Calculated properties

MgLiAgTiSe4 (I-4)
functional: vdW-DF
hole mass (harmonic mean over directions): 1.317 m_e
shear modulus (Hill average): 10.36 GPa
Young's modulus (Hill average): 28.18 GPa
elastic constant C11: 45.50 GPa
elastic constant C12: 27.59 GPa
elastic constant C13: 29.10 GPa

TiSi<sub>3</sub>C<sub>4</sub> (P3m1)
functional: M08-HX
theoretical smallest direct gap: 4.420 eV

silicon carbide (SiC) (P3m1), biaxial ε<sub>∥</sub> = -1.5%, (11-20) plane
functional: HSEsol
theoretical smallest direct gap: 3.765 eV
energy relative to the unstrained cell: 8.690 meV/atom
mean in-plane stress, positive in tension: -9.288 GPa
lab value: unstrained SiC (3C, F-43m): smallest direct gap 6.0 eV (298 K)

CaRu<sub>2</sub>S<sub>5</sub>O (Cm)
functional: DFT-r2SCAN
remark: doubtful: the cell and its end members may not have kept one structure
energy of mixing from CaRu2O6 and CaRu2S6 in the P-31m structure: 31.1 meV/atom

YRhTe (F-43m)
functional: PET-OMAD-S (machine-learned potential)
shear modulus (Hill average): 46.28 GPa
Young's modulus (Hill average): 121.5 GPa
elastic constant C11: 169.9 GPa
elastic constant C12: 76.59 GPa
elastic constant C44: 46.05 GPa
Poisson's ratio (Hill average): 0.312

intermetallic TaPt<sub>2</sub> (Immm), P = 3 GPa
functional: r²SCAN-L
density of states within about 0.2 eV of the Fermi level: 0.544 states/eV per atom
mean Fermi velocity: 5.855 10⁵ m/s

cadmium zinc tin arsenide CdZnSn<sub>2</sub>As<sub>4</sub> (I-4)
functional: WC
formation energy: -0.12 eV/atom

cubic zirconium monocarbide
functional: AM05
density of states within about 0.4 eV of the Fermi level: 0.159 states/eV per atom

PbGe2Te3 (Cm), -1% biaxial strain in the (001) plane
functional: DFT (LDA)
volume: 27.6 Å³/atom

ordered NbAs<sub>0.5</sub>P<sub>0.5</sub> (Imm2)
functional: DFT-PBEsol
remark: doubtful
resistivity at 300 K: 24.2 μΩ cm

intermetallic MnFeAl<sub>2</sub> (P4/mmm), biaxial ε<sub>∥</sub> = +1%, (100) plane
functional: r²SCAN-L
magnetic moment: 0.63 μB/atom
lab value: unstrained MnFeAl2 (alloy, Pm-3m): saturation moment per atom 0.4725 μB (5 K, vibrating sample magnetometry)

rubidium hexafluororuthenate(V) (RbRuF<sub>6</sub>) (R-3m)
functional: DFT-r2SCAN
lowest optical phonon at the zone centre (negative if imaginary): -41.05 cm⁻¹